Simulation summary

crystal  symmetry  case  functional  remark  result  experiment
AlPb2TaO6  Pmm2  -  SevenNet-l3i5 (machine-learned potential)  without LO-TO splitting  highest-frequency Γ mode without LO–TO splitting 703 cm-1  -
BaPbSr2Hf4O12  I4/mmm  -  DFT (r2SCAN)  doubtful  mh* (harmonic average over directions) 1.409 m_e  -
Ba2Bi  I4/mmm  -  DFT (PBE)  -  D(E) averaged from about 0.2 eV below to about 0.2 eV above EF 0.612 states/eV per atom  -
GeSi2O6  C222, #21  +2% uniaxial strain along [001], other dimensions held  DFT-LDA  -  computed band gap 4.47 eV  -
Zn3Se2S  Cmc21, #36  -  DFT (PBEsol)  -  E_form -0.71 eV per atom  -
Mn3Ge  Pm-3n  -  DFT (PBEsol)  -  D(E) averaged from about 0.2 eV below to about 0.2 eV above EF 1.423 states/eV per atom; spin polarization near the Fermi level 40.58 %; largest local spin magnetic moment μ_spin 0.757 Bohr magnetons  Mn3Ge (P63/mmc): ordered moment 2.5 μB (for Mn, roughly, at 100 K, by neutron diffraction, on a powder)
ordered SnS1.5Se0.5  P3m1, #156  +3% biaxial strain in the (11-20) plane  PET-OMat-S+D3(BJ) (machine-learned potential)  -  ΔE vs. the undeformed cell 9.003 meV atom⁻¹; average in-plane normal stress (+ tensile, − compressive) 1.982 GPa  -
ordered Ge0.5Si0.5SSe  C2, #5  C2 order with 50% unlike pairs  DFT-LDA  -  D_calc 3.864 g/cm^3; avg. NN distance rNN 2.204 angstrom; cell parameter a 7.827 angstrom; unit-cell parameter b 9.064 angstrom; c 7.821 angstrom; β angle of the conventional unit cell 90.05 degrees  -
ordered Sn0.5Ge0.5O  P4/nmm, #129  -  HSE03  -  computed band gap 1.35 eV  -
ordered GaSe0.25S0.75  P3m1, #156  +0.75% biaxial strain in the (0001) plane  DFT-LDA  -  electron effective mass 0.15 m_e  -
tantalum niobium nitride (TaNbN)  P31m, #157  -  BLYP  -  computed band gap 0.00 eV  -
Si2GeC  Cm, #8  -  DFT (PBEsol)  -  average volume per atom 15.0 Å3/atom  -
IrIn6Si2O8  Fm-3m, #225  -3.6% biaxial strain in the (001) plane  DFT (PBE)  -  D_calc 6.968 g/cm^3; avg. NN distance rNN 1.976 angstrom; min. In–1NN distance 2.348 angstrom; longest In bond length in the first coordination shell 2.559 angstrom; perpendicular strain ε⊥ along the (001) normal 4.674 %  -
zirconium tungsten selenide (ZrWSe4)  P2/m, #10  -  revPBE  -  D(E) averaged from about 0.2 eV below to about 0.2 eV above EF 0.536 states/eV per atom  -
ordered Cd0.5Hg0.5Te  P-4m2, #115  +2% uniaxial strain along [100], other dimensions held  hybrid DFT (HSE06)  -  computed Eg (direct) 0.466 eV  -
InGaS2  P-6m2  at 1.5 GPa  PBE+D3(BJ)  without LO-TO splitting  highest-frequency Γ mode without LO–TO splitting 340 cm-1  -
rock salt indium(III) nitride  Fm-3m, #225  +1.5% biaxial strain in the (001) plane, other dimensions held  RPBE  doubtful  D(E) averaged from about 0.2 eV below to about 0.2 eV above EF 0.029 states/eV per atom  -
ordered Cd0.5Zn0.5In2O4  F-43m, #216  +0.75% uniaxial strain along [001]  DFT (r2SCAN)  -  computed band gap 1.66 eV  -
SiC (silicon carbide)  P3m1, #156  -  SevenNet-l3i5 (machine-learned potential)  -  average volume per atom 10.5 Å3/atom  SiC (R3m): volume 10.36 Å³/atom (diffraction)
delta-H3AlO3  -  +1% biaxial strain in the (001) plane  DFT (PBE)  -  cell parameter a 5.167 angstrom; unit-cell parameter b 5.208 angstrom; c 7.278 angstrom; D_calc 2.645 g/cm^3; avg. NN distance rNN 1.127 angstrom; min. H–1NN distance 0.985 angstrom  H3AlO3 (P212121): a = 5.063 Å (neutron diffraction, on the paper's own axes); unstrained H3AlO3 (gibbsite, P21/c): density 2.3 g/cm³ (mineral, from specific gravity)
ordered Mg0.5Zn0.5O  P3m1, #156  -  DFT (PBE)  -  relative energy vs. the R3m polymorph -14.70 meV atom⁻¹  -
MnTiO2Br2  Pmm2, #25  +1% uniaxial strain along [100]  DFT-LDA  -  total magnetic moment per atom 0.83 μ_B/atom  -
rubidium chromium fluoride (RbCr2F7)  P2/m, #10  -  DFT (r2SCAN)  -  largest local spin magnetic moment μ_spin 2.850 Bohr magnetons  -
CdHgSTe  R3m  -  Stillinger-Weber (force field)  -  lowest optical phonon frequency at Γ (imaginary shown as negative) 55.76 cm-1  -